At the DFT-PBEsol level, tetragonal ScTiCo₄Al₂ (P4/mmm) shows a calculated band gap Eg of 0.00 eV.
At the AK13 level, monoclinic HgBi₂F₈ (C2/m) shows a calculated band gap Eg of 4.13 eV.
At the HISS level, orthorhombic Mo₂Ru₂CoIrSi₆ (Fmm2) shows a calculated band gap Eg of 0.00 eV.
According to PBEsol+D3(BJ), rhombohedral Ba₃Lu₄O₉ (R3) has a calculated band gap Eg of 3.42 eV. Experimentally, it has a band gap of 5.64 eV (powder, diffuse reflectance).
At the r2SCAN-L level, 1T-titanium(IV) telluride (+3% [1-100]/[0001] shear strain) shows a calculated band gap Eg of 0.00 eV. Experimentally, unstrained TiTe2 (P-3m1) has a band gap of 0 eV (metallic, no gap).
At the LAK level, rhombohedral CsLaSe₂ (R-3m) shows a calculated band gap Eg of 2.62 eV.
At the DFT (LDA) level, tetragonal BaIr₂Si₂ (I4/mmm) (lattice fixed to that of BaCo₂Si₂) shows a calculated band gap Eg of 0.00 eV.
According to DFT-HSE06, Ga5N2As3 (I-4m2) has a calculated band gap Eg of 0.77 eV.
At the DFT-HSE06 level, monoclinic B₄N₂AsP (Pm) (external pressure of 3 GPa) (remark: doubtful) shows a calculated band gap Eg of 0.50 eV.
At the HISS level, monoclinic Y₂Sc₂Se₃S (Pm) (ε_biax = -2% in the (001) plane) shows a calculated band gap Eg of 0.00 eV.
According to RS-DDH, PoGa2S4 (I4/m) has a calculated band gap Eg of 2.64 eV.
According to DFT-HSE06, monoclinic calcium metavanadate (C2/m) (-0.5% axial strain in the [001] direction) has a calculated band gap Eg of 4.50 eV.
According to PBEsol+D3(BJ), tetragonal Si₂C₃ (I-4m2) has a calculated band gap Eg of 1.07 eV.
At the DFT-HSE06 level, trigonal AgIr₂Sn₂ (P-3m1) shows a calculated band gap Eg of 0.00 eV.
At the DFT-HSE06 level, cubic TiCu₂Al (F-43m) (lattice fixed to that of TiCu₂Ga) shows a calculated band gap Eg of 0.00 eV.
According to DD-r2SCANH, tetragonal InAl₂P₃ (I-4m2) (lattice fixed to that of InAl₂As₃) has a calculated band gap Eg of 2.38 eV.
At the HISS level, RhTeS2 (C2/m) (+1.6% biaxial strain in the (001) plane) shows a calculated band gap Eg of 0.00 eV.
At the HISS+SOC level, rhombohedral Ga₅Al₂PAs₆ (R3m) shows a calculated band gap Eg of 2.12 eV.
According to r2SCAN0, orthorhombic B₂NP (Pmc2₁) (+3.6% (001) biaxial strain, out-of-plane dimension fixed) has a calculated band gap Eg of 2.64 eV.
According to HISS+SOC, La3SbTe2 (Immm) has a calculated band gap Eg of 0.00 eV.
According to r2SCANh, Mg2HgCd3S3Te3 (P31m) has a calculated band gap Eg of 1.32 eV.
According to DFT-HSE06, rhombohedral Cd₄Zn₃S₆Se (R3m) (ε_biax = -0.5% in the (0001) plane) has a calculated band gap Eg of 1.70 eV.
At the revTPSS level, rhombohedral BaMg₃C₄N₈ (R-3m) shows a calculated band gap Eg of 3.25 eV.
At the HISS level, B-Ta2O5 (C2/c) shows a calculated band gap Eg of 5.51 eV. Experiment gives Ta2O5 (phase not stated) a band gap of 4.0 eV (approximate).
At the B3PW91 level, monoclinic Na₂AcBiSe₄ (P2/m) shows a calculated band gap Eg of 2.45 eV.
According to LAK, trigonal SnGe (P3m1) has a calculated band gap Eg of 0.00 eV.
At the TASK level, GaAl3N4 (P-43m) (-1.5% biaxial strain in the (111) plane) shows a calculated band gap Eg of 4.62 eV. Measurements on Al0.75Ga0.25N (alloy, wurtzite, P63mc) find a band gap of 5.25 eV (film, 300 K, deep-UV photoluminescence).
At the DFT-HSE06 level, Cd7S4Se3 (Imm2) shows a calculated band gap Eg of 1.76 eV.
At the DFT-r2SCAN level, orthorhombic LaCu₂ZnHg (F222) shows a calculated band gap Eg of 0.00 eV.
At the DFT-HSE06 level, monoclinic Cs₄H₄TeS₃ (Cm) (lattice fixed to that of Rb₄H₄TeS₃) shows a calculated band gap Eg of 2.08 eV.
At the GW (G0W0@r2SCAN) level, orthorhombic Cu₃TaSe₂Te₂ (Cmm2) shows a calculated band gap Eg of 1.97 eV.
At the BEEF-vdW level, trigonal Ir₂Cd₃ (P-3m1) shows a calculated band gap Eg of 0.00 eV.